First-principles data

According to DFT-r2SCAN, LiOsWO6 (No. 113) has a largest atom-resolved magnetic moment of 0.97 Bohr magnetons, a magnetisation μ0M of 0.00 T and a ferromagnetic stabilization energy relative to the lowest competing magnetic order of -144 meV per magnetic atom.
According to PBE+D3, Cl2·H2O (No. 4) has a density of 1.66 g cm⁻³.
According to r2SCAN+U+rVV10, LiMnGe2O6 (No. 64) has a density of 4.48 g cm⁻³.
According to DFT-r2SCAN, NaLa2BiO6 (No. 14) has a density of 6.85 g cm⁻³, an energy above the lowest-energy combination of other phases of 20 meV per atom and a cohesive energy of 5.36 eV per atom.
According to DFT-r2SCAN, Ir6Ga2B (Fm-3m) has a compression modulus of 286 GPa.
At the DFT-PBE level, CsAu3Se2 (No. 164) shows a calculated smallest direct band-gap energy Eg,dir of 2.43 eV.
According to DFT-r2SCAN, UAuAl (No. 62) has a formation energy of -0.43 eV per atom.
According to an optimally tuned hybrid (PBE-based), hexagonal Y2O2S (P-3m1) has an optimally tuned short-range exact-exchange fraction of 33.2 % and a ⟨r²⟩ − ⟨r⟩² of the Wannier function used for tuning of 2.15 Å².
According to DFT-PBE, La3TiVN6 (I4mm) (no spin) has a modulus of rigidity of 68 GPa and an elastic modulus (E) of 177 GPa.
At the r2SCAN+rVV10 level, K2WTcO6 (Fm-3m) shows a net magnetization of 0.00 μB/atom.
At the DFT-HSE06 level, MoSCl (No. 2) shows a calculated energy band gap of 1.28 eV.
At the r2SCAN+U level, Ag3Cu3Mn2O10 (No. 12) shows a volume of 12.5 Å^3/atom.
At the DFT-r2SCAN level, Li2CuAu3Sn2 (P3m1) shows a formation energy of -0.31 eV per atom.
At the r2SCAN+rVV10 level, ThGeF8 (Cm) shows a modulus of rigidity of 17.3 GPa and an elastic modulus (E) of 44.4 GPa.
According to r2SCAN+U+rVV10, Ca2Fe2O5 (No. 121) has a max. AM spin splitting of 0.56 eV, an average altermagnetic (AM) splitting of opposite-spin bands of 0.116 eV and an energy gain of the most stable altermagnetic configuration over the lowest non-altermagnetic one of 35.5 meV per magnetic atom.
According to DFT-r2SCAN, ZrNi3Au2 (No. 186) (no spin) has a formation energy of -0.34 eV per atom.
According to r2SCAN+rVV10, RaThBr6 (No. 163) has a net magnetization of 0.00 μB/atom.
According to DFT-r2SCAN, KIn2F7 (No. 65) has a formation energy of -2.87 eV per atom.
At the r2SCAN+rVV10 level, CdTe (P-3m1) shows a volume of 33.6 Å^3/atom. When CdTe (F-43m) is measured, the volume is 34.01 Å³/atom (diffraction).
At the DFT-r2SCAN level, GdAu3 (Pm-3m) shows a largest atom-resolved magnetic moment of 7.07 Bohr magnetons, a magnetisation μ0M of 0.00 T, a magnitude of the spin polarization at the Fermi level of 0.0 % and a ferromagnetic stabilization energy relative to the lowest competing magnetic order of -8 meV per magnetic atom.
At the r2SCAN+U level, Fe2SiO6 (No. 136) shows a net magnetization of 0.00 μB/atom.
At the r2SCAN+rVV10 level, NdBr2F (No. 194) shows a volume of 25.6 Å^3/atom.
According to DFT-HSE06, LiAlSiS4 (No. 7) has a calculated smallest direct band-gap energy Eg,dir of 4.66 eV.
According to DFT-PBEsol, La2CdAl3 (R-3m) has a volume of 22.5 Å^3/atom.